B13Si2 (R-3m) by PBE -> lowest optical phonon at the zone centre (negative if imaginary) -234.3 cm⁻¹
V3Mn3Ga2N2 (P-4m2), -1.5% biaxial strain in the (110) plane by PBE -> density of states within about 0.2 eV of the Fermi level 0.862 states/eV per atom, spin polarisation near the Fermi level -3.72 %, largest spin moment on one atom 1.784 μB, energy relative to the unstrained cell 5.602 meV/atom, mean in-plane stress, positive in tension -5.196 GPa
α-Ti (P6_3/mmc), -0.5% isotropic strain within the (0001) plane by PBEsol -> volume 16.6 Å³/atom; vs lab value: unstrained Ti (P63/mmc): volume = 17.66 Å³/atom (diffraction)
Al2Si2O7 (Fd-3m), at 6 GPa by PBEsol -> lattice constant a 8.953 Å, density 4.112 g/cm³, mean distance to the nearest neighbour 1.793 Å, mean distance from the Al site to its 2 nearest neighbours 1.938 Å; vs lab value: Al2Si2O7 (metakaolinite) at ambient pressure: density = 2.6 g/cm³ (298 K)
TaNbN2 (Pm), -2% strain applied along the [100] axis by r2SCAN -> volume 11.3 Å³/atom
Sr3Ca3Au2ZnHg (Amm2), +2.4% biaxial strain in the (001) plane, other dimensions held by PBEsol -> mean distance to the nearest neighbour 3.164 Å, shortest distance from Au to its first shell of neighbours 3.029 Å, longest distance from Au to its first shell of neighbours 3.407 Å
K2CdF2Cl2 (I4/mmm) by PBEsol -> theoretical smallest direct gap 4.433 eV
Eu2STe (P4/mmm) by PBEsol+U -> largest spin moment on one atom 6.739 μB
GaAl2As3 (P3m1) by RPBE -> shear modulus (Hill average) 39.24 GPa, Young's modulus (Hill average) 97.12 GPa
TiNb3Li4 (Im-3m), -3% biaxial strain in the (111) plane by PBEsol -> lattice constant a 6.119 Å, density 5.148 g/cm³, mean distance to the nearest neighbour 2.616 Å, shortest distance from Li to its first shell of neighbours 2.616 Å, longest distance from Li to its first shell of neighbours 2.746 Å, strain normal to the (111) plane 2.449 %
rock-salt TiN (Fm-3m) by PBEsol -> lattice constant a 4.204 Å, density 5.531 g/cm³, mean distance to the nearest neighbour 2.102 Å; vs lab value: a = 4.25 Å (B1), density = 5.4 g/cm³ (cubic, 293 K)
TiSi2O6 (C2) by PBEsol -> lowest optical phonon at the zone centre (negative if imaginary) 75.02 cm⁻¹, mean electronic relative permittivity 2.885, long-wavelength refractive index (mean over directions) 1.699